Calculated properties

| formula | symmetry | system | method | volume [Å³ per atom] | experiment |
|---|---|---|---|---|---|
| Al2SeS | R3m, No. 160 | - | rev-vdW-DF2 | 23.4 | - |
| I2Br | P1, No. 1 | - | r2SCAN+D3(BJ) | 41.9 | - |
| ScSn | Cmcm | - | HSE06 | 23.6 | - |
| MgAl2Se4 spinel | - | - | PET-OMAD-S (machine-learned potential) | 22.0 | - |
| SmLa2O4Br | P4/mmm, No. 123 | - | MACE-MPA-0 (machine-learned potential) | 19.6 | - |
| Mg2YSnN | P4/mmm, No. 123 | - | GGA-PBEsol | 18.2 | - |
| SrO2 | Immm, No. 71 | uniaxial [100] strain of +2% | r²SCAN | 15.4 | unstrained SrO2 (I4/mmm): volume = 13.76 Å³/atom (diffraction) |
| MnRh | Pmma | - | PET-OMat-S (machine-learned potential) | 12.3 | MnRh (Pm-3m): volume = 14.20 Å³/atom (diffraction) |
| MgHgZn2Se4 | P-4m2 | -4.5% biaxial strain in the (001) plane | PBEsol+D3(BJ) | 23.3 | - |
| Ag2Sb | C2/c, No. 15 | - | GGA-PBEsol | 19.7 | - |
| Cs2MgBr4 | I4/mmm, No. 139 | - | r2SCAN+D3(BJ)-ATM | 36.3 | - |
| Pt2AgZn | P4/mmm, No. 123 | - | BLYP | 16.6 | - |
| As4Se3 | R-3m, No. 166 | 3 GPa | LDA | 20.3 | - |
| SrIn5 | P6/mmm, No. 191 | - | optB86b-vdW | 27.5 | - |
| Sr8RuIr3 | Pm-3m | - | r²SCAN | 31.4 | - |
| InB3N4 | P-43m, No. 215 | biaxial ε∥ = +2%, (111) plane | SevenNet-0 (machine-learned potential) | 8.4 | - |